PBE gives the (110) surface of CaCrO4 (I41/amd) (5.2 Å film) (remark: doubtful) an electron affinity of 4.88 eV. PBEsol predicts that Hf<sub>i</sub><sup>0</sup> in HfBaO<sub>2</sub>S (#99) (30-atom cell) has a largest shift of a host atom of 0.524 Å. rev-vdW-DF2 predicts that MoW<sub>2</sub>Ge<sub>2</sub>Si<sub>4</sub> (100) (#42) (9.2 Å film) (remark: doubtful: it includes the strain energy of another functional's geometry) has a surface energy of 2.25 J/m². PBEsol gives a (11-20) slab of beryllium magnesium oxide (BeMgO<sub>2</sub>) (#156) (6.1 Å film) an ionization potential of 5.67 eV. PBE gives BaCaPb2Ti4O12 (Amm2) a volume of 13.8 Å³ per atom. PBEsol predicts that Ge<sub>2</sub>HfSi<sub>3</sub>N<sub>8</sub> (#6) has a volume of 12.1 Å³ per atom. HSE06 gives scandium indium gallium nitride (Sc<sub>3</sub>In<sub>2</sub>GaN<sub>6</sub>) (#12) a computed smallest direct gap of 3.446 eV. PBE predicts that a neutral vacancy on the Cu sublattice (V_Cu) in tetragonal Cu1 Mg1 O2 (No. 141) (32 atoms per supercell) has a density of states within about 0.4 eV of the Fermi level of 0.327 states/eV per atom. LDA gives a (100) slab of stishovite (silicon(IV) oxide) (#136) (12.7 Å film) a computed band gap of 4.86 eV. Experiment gives bulk SiO2 (P42/mnm) an optical gap of 8.75 eV (single crystal, 290 K, optical absorption threshold). PW91 predicts that an isolated sheet of 2H-tantalum disulphide (#194) (1 layer) has a computed band gap of 0.00 eV. PBE predicts that zircon-type scandium orthoarsenate (#141) has a bulk modulus of 141 GPa. PBEsol gives a (010) slab of silver sulfide (AgS) (#15) (8.5 Å film) a density of states within about 0.2 eV of the Fermi level of 0.628 states/eV per atom. PBEsol gives tantalum(III) nitride (10-10) (#194) (5.1 Å film) a work function of 3.73 eV. In the lab, TaN (phase not stated) shows a work function of 4.3 eV (film, approximate, gate metal). PBE+D3(BJ) gives BeBr2 (Ibam) a static dielectric constant of 4.1. PBE gives the (100) surface of HfO2 (Pca21) (7.8 Å film) an ionization potential of 7.22 eV. PBEsol predicts that ordered Mg<sub>0.75</sub>Zn<sub>0.25</sub>S (#221) has a shear modulus (Hill average) of 54.15 GPa, a Young's modulus (Hill average) of 133.5 GPa, an elastic constant C11 of 156.1 GPa, an elastic constant C12 of 46.98 GPa and an elastic constant C44 of 53.89 GPa.